crystal, symmetry, case, theory, calculated bandgap [eV], expt.
SnGeSi(0 0 1) slab, #12, 16.0 Å thick hydrogen-passivated film, r²SCAN+D3(BJ), 0.80, -
rhombohedral Bi(0001) slab, #166, t_film = 3.9 Å, PBEsol, 0.48, "bulk Bi (R-3m): smallest direct gap = 0.01 eV (semimetal, gap at L point, approximate)"
Rb₂B₂SeS₅, #4, -, PBEsol, 1.97, -
3R-MoSe₂, #160, "isolated sheet, 4 monolayers", PBE+D3(BJ), 0.82, "MoSe2 (R3m): optical gap = 1.54 eV (nanostructure, 1 layer, photoluminescence)"
AlInO₃, #161, -, HSE06@PBE, 4.08, -
CsSrCl3, Cm, -, PBEsol, 5.00, -
V₂BiYO₈, #119, -, GW (G0W0@PBEsol), 4.44, "Bi0.5Y0.5VO4 (alloy, I41/amd): band gap = 2.7 eV (diffuse reflectance onset)"
cristobalite-type BAsO₄(1 0 0) slab, -, t_film = 6.9 Å, PBE0@PBE, 6.27, -
AlGa₃N₄(112̄0) slab, #156, t_film = 4.7 Å, PBEsol, 1.44, "Al0.25Ga0.75N (alloy, amorphous): optical gap = 4.1 eV (film, from transmission cutoff near 300 nm, UV-visible transmission)"
Si-XII(101̄1) slab, -, 15.1 Å thick hydrogen-passivated film, LDA, 0.23, bulk Si (α): band gap = 1.1 eV
3R-InSe, -, "isolated sheet, 1L", PBE+D3, 1.65, "InSe (R3m): band gap = 1.47 eV (nanostructure, 5 layers, 300 K, Photoluminescence)"
alpha-quartz GeO₂(0001) slab, #152, t_film = 7.5 Å, HSE06@PBE, 4.75, "bulk GeO2 (hexagonal, quartz type, P3121): band gap = 6.6 eV"